[SG4] RbNaMg2Sb2 [P4mm] (remark: doubtful): m_h* (harmonic average over directions) = 0.477 m0
[LDA] C54 TiSi2 [Fddd], -3.6% biaxial strain in the (001) plane, other dimensions held: calculated band-gap energy = 0.00 eV; vs lab value: unstrained TiSi2 (Fddd): band gap 0 eV (a metal, no gap)